Calculated properties

* BaAcAgO3 in Imm2: r2SCAN meta-GGA heat of formation -2.4 eV atom⁻¹
* half-Heusler ZnLiN: r2SCAN meta-GGA theoretical smallest direct gap 1.02 eV; vs experimental value: band gap 1.98 eV (photoacoustic spectroscopy)
* Zn17Pb3S17 in #156: r2SCAN meta-GGA mean atomic volume 21 Å^3/atom
* GaSbO4 in I41md: r2SCAN meta-GGA ρ 6.58 g/cm³, energy relative to competing phases -102 meV per atom, atomization energy per atom 4.59 eV atom⁻¹; vs experimental value: GaSbO4 (tetragonal, P42/mnm): density 6.57 g/cm³ (powder, from lattice parameters, X-ray density)
* BiTeCl in P63mc: r²SCAN+rVV10 mean atomic volume 33 Å^3/atom
* Ca4N2IBr in #166: r2SCAN meta-GGA heat of formation -1.5 eV atom⁻¹
* ZnMgO2 in #187: HSE06 hybrid DFT theoretical band gap Eg 3.0 eV; vs experimental value: Mg0.5Zn0.5O (alloy): band gap 4.5 eV (film, metastable solid solution)
* Li2PtIn in F-43m: r2SCAN meta-GGA ρ 8.49 g/cm³, energy relative to competing phases -48 meV per atom, atomization energy per atom 3.44 eV atom⁻¹, electronic density of states at the Fermi level N(EF) 0.34 per eV per atom
* double perovskite WZnBa2O6: a calculation of effective masses (r²SCAN on HSE06's structure, without spin-orbit coupling) averaged hole mass from the r2SCAN meta-GGA 1.06 m0, conduction-band density of states effective mass 3.47 m0, smallest principal value of the conduction-band effective mass tensor 1.58 m0, largest principal value of the conduction-band effective mass tensor 1.58 m0, splitting between the lowest and next conduction bands at the conduction band minimum 1.00 eV, hole density-of-states effective mass 9.88 m0
* W2B in #63: anisotropic Eliashberg theory in PBEsol superconducting transition temperature from anisotropic Eliashberg theory 2.2 K; vs experimental value: W2B (I4/mcm): superconducting temperature 3.1 K
* RhSi2P2 in #14: r2SCAN meta-GGA ρ 4.59 g/cm³, energy relative to competing phases 162 meV per atom, atomization energy per atom 4.68 eV atom⁻¹, electronic density of states at the Fermi level N(EF) 0.15 per eV per atom
* NaCl-type SnAs: r2SCAN meta-GGA ρ 6.77 g/cm³, atomization energy per atom 3.11 eV atom⁻¹, electronic density of states at the Fermi level N(EF) 0.307 per eV per atom
* Pb2O4C in #12: r²SCAN+rVV10 ρ 7.67 g/cm³, atomization energy per atom 5.03 eV atom⁻¹
* LuSBr in #60: r²SCAN+D4 theoretical band gap Eg 3.2 eV
* SnP2S6 in #43: HSE06 hybrid DFT theoretical smallest direct gap 2.69 eV, theoretical band gap including spin-orbit coupling 2.56 eV; vs experimental value: SnP2S6 (layered rhombohedral R3): band gap 2.3 eV (single crystal, UV-Vis-NIR transmission)
* ZnHgPt2 in #47: r2SCAN meta-GGA ρ 17.03 g/cm³, energy relative to competing phases 92 meV per atom, atomization energy per atom 3.61 eV atom⁻¹, electronic density of states at the Fermi level N(EF) 0.21 per eV per atom
* Tl2FeGaSe4 in I-42m: r²SCAN+rVV10 net spin moment 0.0 μB per atom
* NaCsSb2S4 in #13: r²SCAN+rVV10 heat of formation -0.8 eV atom⁻¹
* Zr2MgS4 in #227: r2SCAN meta-GGA ρ 3.68 g/cm³, energy relative to competing phases 86 meV per atom, atomization energy per atom 5.28 eV atom⁻¹, electronic density of states at the Fermi level N(EF) 0.53 per eV per atom
* NbTeSe in C2/m: vdW-DF3-opt2 mean atomic volume 24 Å^3/atom
* TiBeCs2O4 in #216: r²SCAN, static, by perturbation theory powder average of the second-order non-linear coefficient d at zero frequency 4.04 pm/V, largest static nonlinear optical coefficient d for parallel polarisations 5.52 pm/V
* SrLuAu4 in P4/mmm: r2SCAN meta-GGA heat of formation -0.7 eV atom⁻¹
* AcAuSe2 in R-3m: r2SCAN meta-GGA theoretical band gap Eg 0.6 eV
* Pd3P2Se6S2 in #164: r²SCAN, of the electrons alone, at long wavelengths optical birefringence 0.012, real part of the refractive index 2.706